Crystal	Symmetry	Case	Method	Remark	Result	observed
ordered K0.5Rb1.5PtH2	No. 115	-0.8% [100] uniaxial strain	WC	-	volume 25.2 Å³/atom	-
mercury gallium iodide HgGaI$_{4}$	P$\bar{1}$	-	rVV10	-	calculated smallest direct gap 1.614 eV	-
B$_{3}$N$_{2}$P	I$\bar{4}$m2	biaxially strained by -0.75% in the (110) plane	HSE06	-	calculated smallest direct gap 2.623 eV	-
barium osmium bismuth oxide Ba$_{2}$OsBiO$_{6}$	R$\bar{3}$	uniaxial strain ε = +1.5% along [1$\bar{1}$00]	HSE06	not the ground state; without LO-TO splitting	highest zone-center phonon 750 cm-1	-
Tl$_{2}$GeSeTe	P2$_{1}$/m	-	r2SCAN	-	mean distance from the Tl site to its first shell of neighbours 3.335 Å	-
NbRh3Ga2	P4/mmm	-	HSEsol	-	bulk modulus 248 GPa	-
Zr$_{2}$CN	Pmmn	-	r2SCAN	-	density 6.881 g/cm³; mean distance to the nearest neighbour 2.304 Å; lattice constant a 3.290 Å; lattice constant b 4.639 Å; lattice constant c 6.592 Å; mean distance from the Zr site to its 6 nearest neighbours 2.326 Å	-
NaH$_{2}$N	P$\bar{4}$2$_{1}$m	biaxially strained by -0.5% in the (001) plane	HSE06+D3	doubtful: two programs disagree under rVV10	lattice constant c 4.142 Å	-
rubidium silver zinc oxide RbAgZnO$_{2}$	I4mm	-	BLYP	-	density of states within about 0.2 eV of the Fermi level 0.367 states/eV per atom	-
wurtzite BeO	-	+4.5% [1$\bar{1}$00]/[11$\bar{2}$0] shear strain	PBEsol	-	lowest optical phonon at the zone centre (negative if imaginary) 317.1 cm⁻¹; mean electronic relative permittivity 3.128; long-wavelength refractive index (mean over directions) 1.769	unstrained BeO (P63mc): electronic permittivity = 2.9 (square of refractive index), refractive index = 1.716 (powder, fired at 1300 C)
In4Ni4Bi3Sb	P-43m	-	PET-OMat-S (machine-learned potential)	-	formation energy -0.06 eV/atom	-
Nb3Co	Fm-3m	-	HSE06	-	volume 15.7 Å³/atom	-
TiZnBi intermetallic	I4/mmm	+5.4% [110]/[001] shear strain	r2SCAN	-	density of states within about 0.2 eV of the Fermi level 0.568 states/eV per atom; energy relative to the unstrained cell 8.520 meV/atom; shear stress 2.467 GPa	-
SrLiIn$_{4}$Pd$_{2}$ intermetallic	Immm	-	HSE06	-	calculated band gap 0.00 eV	-
barium silver arsenide Ba$_{2}$AgAs	R3m	-	PET-OMat-S (machine-learned potential)	without LO-TO splitting	highest zone-center phonon 127 cm-1	-
yttrium lutetium mercury oxide YLuHgO$_{2}$	I4mm	-	HSE06	-	calculated band gap 0.00 eV	-
strontium magnesium oxide SrMg$_{2}$O$_{3}$	Immm	-	RPA@r2SCAN	-	formation energy -2.99 eV/atom	-
magnesium zinc yttrium silicide MgZnYSi$_{2}$	Pmmm	-	r2SCAN	doubtful: the cell and its end members may not have kept one structure	energy of mixing from Mg2YSi2 and Zn2YSi2 in the P4/mmm structure -15.05 meV/atom	-
hafnium platinum silicide HfPtSi	F$\bar{4}$3m	-	WC	-	hole mass (harmonic mean over directions) 0.429 m_e	-
lanthanum copper oxide LaCuO$_{2}$	P6$_{3}$/mmc	-	SevenNet-0 (machine-learned potential)	-	volume 18.3 Å³/atom	LaCuO2 (R-3m): volume = 18.10 Å³/atom (diffraction)
GaB$_{2}$N$_{2}$P	I$\bar{4}$m2	-	PBEsol	-	bulk modulus 214 GPa	-
Sn$_{3}$CSi	R3m	-	r2SCAN	-	density 5.569 g/cm³; mean distance to the nearest neighbour 2.322 Å; lattice constant a 3.722 Å; lattice constant c 59.08 Å; mean distance from the C site to its 4 nearest neighbours 2.208 Å	-
Cs$_{3}$SO$_{4}$F	P$\bar{4}$3m	-	vdW-DF3-opt2	-	lowest optical phonon at the zone centre (negative if imaginary) -37.23 cm⁻¹	-
calcium aluminum selenide Ca$_{2}$Al$_{2}$Se$_{5}$	Ima2	-	r2SCAN	-	volume 24.5 Å³/atom	-